DFT results

Crystal	Space group	expt.	Theory	V/N [Å^3/atom]
orthorhombic SiSe2	Ibam	volume = 28.25 Å³/atom (diffraction)	r2SCAN+rVV10	28
TmAgTe2	P63mc	-	r2SCAN+rVV10	31
AgBr	F-43m	AgBr (Fm-3m): volume = 24.04 Å³/atom (diffraction)	HSEsol	29
Ag2LaLiSb2	P-3m1, #164	-	DFT-PBE	24
BeMgSi2N4	P21, #4	-	DFT-r2SCAN	9
BeCO3	P63/m	-	r2SCAN+rVV10	10
FeOBr	Pmmn, #59	-	r2SCAN+rVV10	18
Pd3BaGe2	P6/mmm, #191	-	DFT-r2SCAN	20
WInO3F3	R3, #146	-	r2SCAN+rVV10	14
FeCuTlLiSe3	Pma2, #28	-	DFT-r2SCAN	23
Pt3Mn2TaSb3	Imm2, #44	-	DFT-r2SCAN	20
NaCl-type LaSe	-	volume = 27.60 Å³/atom (diffraction)	DFT-PBE	28
TiEu2O4	I4/mmm, #139	-	DFT-r2SCAN	13
Hf3Y4O12	P-1, #2	-	DFT-PBE	13
GaCsS2-mC16	-	volume = 30.83 Å³/atom (diffraction)	vdW-DF3-opt2	30
CaTlI3	Imma, #74	-	HSEsol	41
Sn7Pt7Ta3Hf3	R3, #146	-	DFT-PBE	22
Be2NI	P-421m, #113	-	r2SCAN+rVV10	18
Si3O6N2	Fmm2, #42	-	DFT-r2SCAN	16
MnRb2BrCl4	P4/mmm, #123	-	r2SCAN+U+rVV10	31
AlAsO4	I41md	AlAsO4 (P3121): volume = 13.61 Å³/atom (173 K, diffraction)	DFT-r2SCAN	9
BiRh3Mg2	Immm, #71	-	DFT-r2SCAN	16
MnPdTe	F-43m	-	DFT-PBE	21
Cd2AgTlS4	Pc, #7	-	r2SCAN+rVV10	25